GGA-PBEsol gives CuAl (Pm-3m) a density of electronic states g(E) within roughly 0.2 eV on either side of the Fermi level of 0.323 states/eV per atom, an average vF of 8.491 10⁵ m/s, a C11 of 121.1 GPa, a C12 of 131.1 GPa and a C44 of 52.61 GPa.
GGA-PBEsol predicts that trigonal MgSnPbBr6 (P312, no. 149) (at 8 GPa) has a computed min. direct gap of 1.560 eV.
MACE-MPA-0 (machine-learned potential) predicts that orthorhombic Mn2Co2N (Cmmm, no. 65) has a formation energy from the elements of -0.13 eV per atom.
DFT-LDA predicts that monoclinic Li2MnO3 (C2/m, no. 12) (remark: not the ground state; doubtful: it relaxed to a cell whose proportions differ from the given one's by over 8%) has a volume of 10.0 Å3/atom. Measurements on Li2MnO3 (C2/c) find a volume of 8.30 Å³/atom (diffraction).
GGA-PBE gives 4H-ZnS (P63mc, no. 186) (started as P63mc (form 2)) a computed min. direct gap of 2.250 eV. As measured, ZnS (P63mc) has a band gap of 3.85 eV (4H).
SCAN predicts that orthorhombic LaHfNO2 (I212121, no. 24) (remark: doubtful: it includes the strain energy of another functional's geometry) has a formation energy from the elements of -3.22 eV per atom.
HSE06@PBE gives cubic perovskite LaGaO3 a computed bandgap energy of 5.05 eV. Experimentally, LaGaO3 (Pnma) has a band gap of 4.4 eV.
DFT-LDA gives trigonal CoI2 (P-3m1, no. 164) a C11 of 108.8 GPa, a C12 of 40.11 GPa, a C13 of 25.01 GPa, a C33 of 45.71 GPa, a C44 of 16.61 GPa and an isotropic Poisson ratio (VRH) of 0.279.
GGA-PBEsol predicts that tetragonal Li2SbNbO6 (P4/mmm, no. 123) has a volume of 12.0 Å3/atom.
Stillinger-Weber (force field) gives trigonal ordered Hg0.5Zn0.5S (P3m1, no. 156) (at 6 GPa) a volume of 21.0 Å3/atom.
DFT-LDA gives MgZnSe2 (P63mc) (at 4 GPa) a volume of 22.2 Å3/atom.
HSE06@PBE predicts that monoclinic ordered LiTa0.5Nb0.5O3 (C2, no. 5) (+3.6% uniaxial strain along [010], other dimensions held) has a computed min. direct gap of 5.764 eV.
GGA-PBEsol predicts that tetragonal CaCu2Si2 (I4/mmm, no. 139) has a density of electronic states g(E) within roughly 0.2 eV on either side of the Fermi level of 0.302 states/eV per atom, a directionally averaged bare plasma frequency of 5.923 eV, a bare in-plane plasma frequency ωp,ab of 5.529 eV, a bare c-axis plasma frequency ωp,c of 6.641 eV, a bulk resistivity × MFP, directional mean of 11.95 10⁻¹⁶ Ω m² and a product of resistivity and electron mean free path in the ab plane of 13.69 10⁻¹⁶ Ω m².
MACE-MPA-0+D3(BJ) (machine-learned potential) gives monoclinic LaP5 (P21/m, no. 11) (-1.5% biaxial strain in the (001) plane) (remark: doubtful: it relaxed to a cell whose proportions differ from the given one's by over 8%) a volume of 18.7 Å3/atom.
r²SCAN gives tetragonal Sr3HfTi2O9 (P4/mmm, no. 123) (+1.2% uniaxial strain along [001]) a ⟨ε⊥⟩ of -0.248 %.
r²SCAN gives orthorhombic Si8CGe7 (Amm2, no. 38) (-2% uniaxial strain along [100]) a volume of 19.4 Å3/atom.